DFT results

PET-MAD-S 1.6 (machine-learned potential) gives Al4BPAs4 in Imm2 a lowest optical phonon frequency at Γ (imaginary shown as negative) of 80.69 cm^-1.

DFT-LDA predicts that Si₄H₈N₂S₂ in C2/c (-3% biaxial strain parallel to (100)) has a direction-averaged hole mass m_h (harmonic mean) of 3.888 m_0.

PET-OMat-S (machine-learned potential) gives intermetallic Ti₃Rh₄Ni in P4/mmm a bulk modulus B of 188 GPa.

r2SCAN+D3(BJ)-ATM gives C3H6N8 in P-1 (remark: doubtful) a direction-averaged hole mass m_h (harmonic mean) of 2.823 m_0.

DFT (PBEsol) predicts that MnCoGe in P63/mmc (remark: doubtful) has a magnetocrystalline anisotropy energy (positive for an easy axis) of -0.023 meV atom⁻¹.

PBEsol+DMFT gives the chromium hafnium tantalum carbide CrHfTaC₃ in Imm2 a maximum long-time d-shell magnetic moment in the paramagnetic phase of 2.001 μ_B and a largest instantaneous d-shell magnetic moment of 2.596 μ_B.

r2SCAN meta-GGA predicts that intermetallic Au₆In₅ in C2/m (ε = -4.5% along [100], all other strain components zero) has a mean nearest-neighbour distance of 2.689 Å, a shortest bond length from Au to its first coordination sphere of 2.682 Å and a maximum first-shell bond length around gold of 3.643 Å.

r2SCAN meta-GGA predicts that Cs₂ZnCl₃F₂ in Amm2 (under uniaxial strain of +1% in the [010] direction) has a N(E) within ~0.2 eV of E_F of 1.024 states/eV per atom.

B3PW91 gives Pb3CdSe2Te2 in R-3m (+1.5% biaxial strain in the (11-20) plane, other dimensions held) a calculated direct gap E_g,dir of 1.620 eV.

HSE06 hybrid DFT predicts that the titanium palladium germanide TiPdGe in P-62m (under uniaxial strain of +2% in the [1-100] direction) has a cell volume per atom of 15.5 Å³/atom. As measured, unstrained TiPdGe (P-62m) has a volume of 15.52 Å³/atom (293 K, diffraction).

HSE06 hybrid DFT predicts that GdOH in R-3m (-1.5% biaxial strain in the (0001) plane) has an electron effective mass m* of 0.68 m_0.

HSE06 hybrid DFT predicts that Cu4Cd2SnSiS2Se6 in Cm (+3% uniaxial strain along [001]) has a unit cell dimension a of 10.87 Å, a b-axis length of 8.142 Å, a c-axis lattice parameter of 8.346 Å, a ρ_calc of 5.233 g cm⁻³, a mean nearest-neighbour distance of 2.365 Å and a shortest bond length from Sn to its first coordination sphere of 2.425 Å.